Simulation summary

compound, space group, case, lab value, functional, remark, result
CdSiH₆, R3̄, -, -, PBEsol, -, volume 9.1 Å³ per atom
Pb₂GeS₄, P2₁/m, -, "Pb2GeS4 (α, monoclinic, P21/c): band gap 2.29 eV", B3LYP, -, theoretical smallest direct gap 2.791 eV
rubidium manganese antimonide RbMnSb, P4/nmm, -, -, PBEsol+DMFT, not the ground state, largest lasting moment of a d shell in the paramagnet 3.879 μB; largest instantaneous moment of a d shell 3.968 μB
ZrSnSe2Te2, P-3m1, -, -, r2SCAN, doubtful: it includes the strain energy of another functional's geometry, formation energy -0.82 eV per atom
Ga₇AlTeSe₇, P3m1, uniaxial strain ∥ [11̄00]: -1%, -, HSE06+D3, -, theoretical band gap 1.41 eV
strontium tantalum nickel arsenide SrTaNiAs₂, I4̄m2, -, -, r2SCAN, -, density of states within about 0.2 eV of the Fermi level 0.741 states/eV per atom; shear modulus (Hill average) 27.00 GPa; Young's modulus (Hill average) 72.70 GPa; elastic constant C11 137.1 GPa; elastic constant C12 62.38 GPa; elastic constant C13 54.22 GPa
CuS₂C₂O₆F₆, P1̄, uniaxial strain ∥ [010]: -1.5%, unstrained CuS2C2O6F6 (P-1): volume 13.02 Å³/atom (diffraction), rev-vdW-DF2, -, volume 12.5 Å³ per atom
Ga3Al2P4Sb, R3m, -2.25% biaxial strain in the (11-20) plane, -, SevenNet-0 (machine-learned potential), -, "energy relative to the unstrained cell 8.113 meV/atom; mean in-plane stress, positive in tension -2.631 GPa"